DFT results

When Sb1 Sc3 Se2 Te4 in Pm is calculated with MACE-MPA-0+D3(BJ) (machine-learned potential), the volume per atom is 27.4 A^3/atom.

When MoPd4Ni3 in I4/mmm (at 6 GPa) is calculated with EAM (force field), the volume per atom is 13.4 A^3/atom.

We ran OFR2 on Sc3Sn in Pm-3m and found that its volume per atom is 22.5 A^3/atom.

We ran r2SCAN on Cd2 Ge1 O6 Si1 in R3 and found that its volume per atom is 10.9 A^3/atom.

We ran PET-OMat-S+D3(BJ) (machine-learned potential) on Ga2 Se1 Te1 in P6₃mc (-0.8% biaxial strain in the (0001) plane) and found that its volume per atom is 26.9 A^3/atom.

We ran LDA on As1 Bi2 Ge8 P3 in Pm and found that its volume per atom is 19.8 A^3/atom.

We ran r2SCAN on Ca1 Pt2 Sn1 Zn1 in P4/nmm and found that its volume per atom is 20.3 A^3/atom.

When alpha-Ga4GeO8 in C2/m (+3% uniaxial strain along [010]) is calculated with GFN1-xTB (tight binding), the volume per atom is 11.6 A^3/atom. Measurements on unstrained Ga4GeO8 (C2/m) find a volume of 10.84 Å³/atom (diffraction).

We ran PET-OMat-S (machine-learned potential) on Co2 Ge1 in Pnma (-1.6% uniaxial strain along [010]) and found that its volume per atom is 11.5 A^3/atom.

When fcc Ar in Fm-3m is calculated with rVV10 (remark: doubtful: two programs disagree under rVV10), the volume per atom is 34.6 A^3/atom.

We ran rev-vdW-DF2 on HfMoS2Te2 in P-6m2 and found that its volume per atom is 23.3 A^3/atom.

We ran PBEsol on Ni1 O6 Sm2 Sn1 in P4/mmm and found that its volume per atom is 12.0 A^3/atom.

We ran PET-MAD-S 1.6 (machine-learned potential) on Ta7 W1 in Cmmm and found that its volume per atom is 17.8 A^3/atom.

When Mo5Ge in Cmmm is calculated with BEEF-vdW, the volume per atom is 15.6 A^3/atom.

We ran PET-OMat-S+D3(BJ) (machine-learned potential) on C14H16N2S6 in P-1 (at 4 GPa) and found that its volume per atom is 9.1 A^3/atom.

We ran PET-OMat-S (machine-learned potential) on Ta2GaC MAX phase in P63/mmc (at 16 GPa) and found that its volume per atom is 13.4 A^3/atom.

We ran r2SCAN+SOC on Cl6 In1 Na3 in R3 and found that its volume per atom is 24.9 A^3/atom.

When Si1 Ti2 in Cmcm is calculated with PBEsol, the volume per atom is 14.9 A^3/atom.

We ran PBEsol on Hf1 N4 Ti2 V1 in R3m and found that its volume per atom is 9.6 A^3/atom.

We ran HSE12s on Ag2 Cu2 Ni3 in C2/m (remark: doubtful: the cell isn't fully relaxed) and found that its volume per atom is 14.1 A^3/atom.

When Ti3V2Hf3 in Immm (at 8 GPa) is calculated with PET-OMAD-S (machine-learned potential), the volume per atom is 16.2 A^3/atom.

We ran r2SCAN on trirutile-type Li₂TiF₆ (+2.4% biaxial strain in the (100) plane) and found that its volume per atom is 10.7 A^3/atom. In the lab, unstrained Li2TiF6 (P42/mnm) shows a volume of 10.64 Å³/atom (diffraction).

When Al2 Ga1 Ge1 Rh1 Sc3 Sn1 in Pm is calculated with PBEsol, the volume per atom is 17.9 A^3/atom.

When Fe1 Mo6 Nb8 Ni1 in Fmmm is calculated with PBEsol, the volume per atom is 15.7 A^3/atom.